Simulation summary

CdS (space group F-43m), on the lattice of CdSe; AM05 (remark: without LO-TO splitting); top zone-centre optical mode: 181 cm⁻¹ [expt.: CdS (F-43m): highest zone-centre phonon 246 cm⁻¹ (film, 4.1 nm, 100 K, in situ resonant Raman)]